{"compound": "hexagonal tungsten(VI) sulfide", "space_group": "P6/mmm", "system": "under 6 GPa pressure", "method": "PW91", "density of states within about 0.4 eV of the Fermi level [states/eV per atom]": 0.530}
{"compound": "hexagonal HfTaFe4", "space_group": "P6_3mc", "system": "+1.5% biaxial strain in (0001), no Poisson relaxation", "method": "PET-OMat-S (machine-learned potential)", "energy relative to the unstrained cell [meV/atom]": 4.906, "mean in-plane stress, positive in tension [GPa]": 4.084}
{"compound": "rhombohedral In3Al2As4Bi", "space_group": "R3m", "method": "MACE-MPA-0 (machine-learned potential)", "shear modulus (Hill average) [GPa]": 16.48, "Young's modulus (Hill average) [GPa]": 44.40, "elastic constant C11 [GPa]": 72.41, "elastic constant C12 [GPa]": 35.75, "elastic constant C13 [GPa]": 33.18, "elastic constant C33 [GPa]": 87.96}
{"compound": "tetragonal caesium silver antimony iodide", "space_group": "P4/mmm", "system": "biaxial ε_∥ = +2.4%, (100) plane", "method": "WC", "mean in-plane stress, positive in tension [GPa]": 0.823}
{"compound": "tetragonal CoNiAl2", "space_group": "P4/mmm", "system": "under 4.5 GPa pressure", "method": "DFT (PBEsol)", "density of states within about 0.2 eV of the Fermi level [states/eV per atom]": 0.537, "mean Fermi velocity [10⁵ m/s]": 3.914}
{"compound": "tetragonal scandium orthotantalate", "space_group": "I-4m2", "method": "DFT (PBE)", "energy of formation [eV/atom]": -3.25}
{"compound": "orthorhombic Ag3CuAu8", "space_group": "C222", "method": "DFT (r2SCAN)", "volume [Å³/atom]": 19.7}
{"compound": "monoclinic trititanium pentaoxide", "space_group": "C2/m", "system": "biaxial ε_∥ = +1%, (100) plane", "method": "SCAN", "density of states within about 0.4 eV of the Fermi level [states/eV per atom]": 0.397}
{"compound": "monoclinic GeHf5N8", "space_group": "Pm", "method": "DFT (PBE)", "volume [Å³/atom]": 15.4}
{"compound": "cubic lanthanum aluminium oxide", "system": "+2% strain along [110], no Poisson relaxation", "method": "SCAN", "computed band gap [eV]": 3.79, "expt.": "unstrained LaAlO3 (R-3c): band gap 5.6 eV (single crystal, optical measurement)"}
{"compound": "orthorhombic ScB5As6", "space_group": "Amm2", "method": "DFT-LDA", "volume [Å³/atom]": 15.5}
{"compound": "monoclinic Zn4Se2STe", "space_group": "Pm", "system": "biaxial ε_∥ = -0.75%, (010) plane", "method": "DFT (PBE)", "hole mass (harmonic mean over directions) [m_e]": 0.254}
{"compound": "PtIrGeSi", "space_group": "Pmn21", "method": "DFT (PBEsol)", "volume [Å³/atom]": 15.1}
{"compound": "GeSi3O8", "space_group": "Cmmm", "system": "-3% biaxial strain in the (010) plane", "method": "rigid-ion Morse (force field)", "energy relative to the unstrained cell [meV/atom]": 35.60, "mean in-plane stress, positive in tension [GPa]": -23.27}
{"compound": "monoclinic LaYRu4P4", "space_group": "C2/m", "method": "MS2", "computed band gap [eV]": 0.00}
{"compound": "cubic K2SnBr6", "space_group": "Fm-3m", "system": "-0.75% biaxial strain in the (001) plane", "method": "DFT (PBEsol)", "computed smallest direct gap [eV]": 0.977}
{"compound": "orthorhombic ZrNbTi2Si4", "space_group": "Pmmm", "method": "DFT-LDA", "density of states within about 0.2 eV of the Fermi level [states/eV per atom]": 0.566}
{"compound": "SnGePCl", "system": "two-dimensional structure, +2.25% equibiaxial in-plane strain", "method": "PET-MAD-S 1.6 (machine-learned potential)", "energy relative to the unstrained cell [meV/atom]": 4.595, "mean in-plane stress, positive in tension [N/m]": 1.277}
{"compound": "ZrSi2O6", "space_group": "C222", "method": "PET-OMAD-S (machine-learned potential)", "volume [Å³/atom]": 17.1}
{"compound": "tetragonal Ti2CN", "space_group": "P4/mmm", "system": "biaxial ε_∥ = +1.5%, (100) plane", "method": "PET-OMat-S (machine-learned potential)", "energy relative to the unstrained cell [meV/atom]": 7.250, "mean in-plane stress, positive in tension [GPa]": 7.763}
{"compound": "orthorhombic IrPtSi2", "space_group": "Pmn2_1", "method": "DFT (PBEsol)", "longest distance from Pt to its first shell of neighbours [Å]": 2.981}
{"compound": "orthorhombic Ru3NiRh2Al6", "space_group": "Cmmm", "method": "PET-OMat-S (machine-learned potential)", "shear modulus (Hill average) [GPa]": 101.0, "Young's modulus (Hill average) [GPa]": 256.2, "Poisson's ratio (Hill average)": 0.268, "longitudinal speed of sound in a polycrystal [km/s]": 6.491, "transverse speed of sound in a polycrystal [km/s]": 3.653, "elastic Debye temperature [K]": 510.2}
{"compound": "ScLaBiRuO6", "space_group": "R3", "method": "BLYP", "net moment [μB/atom]": 0.10}
{"compound": "PtTe", "space_group": "P42/mmc", "method": "DFT (PBEsol)", "volume [Å³/atom]": 26.2, "expt.": "PtTe (P63/mmc): volume 19.93 Å³/atom (diffraction)"}